When unstrained AlAs (F-43m) is measured, the volume is 22.67 Å³/atom (diffraction). SCAN gives aluminum arsenide (AlAs) (+2.4% uniaxial strain along [001]) a cell volume per atom of 23.0 A^3/atom.
When unstrained InSb (F-43m) is measured, the volume is 34.12 Å³/atom (diffraction). PBEsol predicts that wurtzite InSb (P63mc) (-1.5% biaxial strain in the (0001) plane) has a cell volume per atom of 33.9 A^3/atom.
SevenNet-l3i5 (machine-learned potential) gives hexagonal ordered Ni2Ge0.5Sn0.5 (P-6m2) a cell volume per atom of 12.9 A^3/atom.
Experiment gives CdF2 (Fm-3m) a volume of 13.03 Å³/atom (diffraction). PET-OMAD-S (machine-learned potential) gives fluorite cadmium fluoride a cell volume per atom of 13.1 A^3/atom.
PBEsol predicts that Sn2Ge3Si3 (Cm) (+1.2% uniaxial strain along [100]) has a cell volume per atom of 24.5 A^3/atom.
MACE-MPA-0 (machine-learned potential) predicts that orthorhombic Sn2Cu2AuAg3 (Amm2) (at 5 GPa) has a cell volume per atom of 17.0 A^3/atom.
PBEsol predicts that NbVN2 (P4/mmm) has a cell volume per atom of 9.6 A^3/atom.
As measured, Hf2Ni (I4/mcm) has a volume of 17.95 Å³/atom (diffraction). PBE gives cubic Hf2Ni (Fm-3m) a cell volume per atom of 19.7 A^3/atom.
r2SCAN predicts that orthorhombic Sc5YN6 (Pmmm) has a cell volume per atom of 12.0 A^3/atom.
PBE gives cubic ordered In0.75Al0.25P (P-43m) (-1.2% biaxial strain in the (001) plane) a cell volume per atom of 24.7 A^3/atom.
PBE gives tetragonal CrVLa2O6 (P4/mmm) a cell volume per atom of 11.9 A^3/atom.
PW91 gives rhombohedral Zr2Hf3C2N3 (R3m) (+1.6% biaxial strain in the (0001) plane) a cell volume per atom of 12.6 A^3/atom.
PET-MAD-S 1.6 (machine-learned potential) gives orthorhombic AuIn3P4 (Pmmm) a cell volume per atom of 20.8 A^3/atom.
PBE gives orthorhombic Al12FeCr (Amm2) a cell volume per atom of 15.4 A^3/atom.
MACE-MPA-0 (machine-learned potential) gives tetragonal PbAs2Sb2O9 (I4/mmm) a cell volume per atom of 15.1 A^3/atom.
CHGNet 0.3.0 (machine-learned potential) gives AgNi2Al (F-43m) (at 6 GPa) a cell volume per atom of 12.6 A^3/atom.
In the lab, Ba2BiSbO6 (Fm-3m) shows a volume of 15.79 Å³/atom (diffraction). SevenNet-0 (machine-learned potential) gives Ba2BiSbO6 (Fm-3m) a cell volume per atom of 16.3 A^3/atom.
MACE-MPA-0 (machine-learned potential) predicts that rhombohedral Fe2BiTiO6 (R3) (+2% biaxial strain in the (0001) plane) has a cell volume per atom of 12.4 A^3/atom.
PET-OMAD-S (machine-learned potential) gives Ga2PSb (P-4m2) (+2% biaxial strain in the (001) plane) a cell volume per atom of 24.5 A^3/atom.
PET-OMat-S (machine-learned potential) gives orthorhombic MoReO6 (Cmmm) a cell volume per atom of 15.1 A^3/atom.
PBE gives orthorhombic Mn3Tb2Ge5 (Ibam) a cell volume per atom of 17.1 A^3/atom.
PBE predicts that orthorhombic PtIrGe2 (Pmc2_1) (-3.6% biaxial strain in the (010) plane) has a cell volume per atom of 15.8 A^3/atom.
SevenNet-l3i5 (machine-learned potential) predicts that rhombohedral ordered K0.5Li0.5NbO3 (R3m) (R3m order with 20% unlike pairs) has a cell volume per atom of 15.2 A^3/atom.
PET-MAD-S 1.6 (machine-learned potential) predicts that trigonal Sn5PbC6 (P3m1) has a cell volume per atom of 16.5 A^3/atom.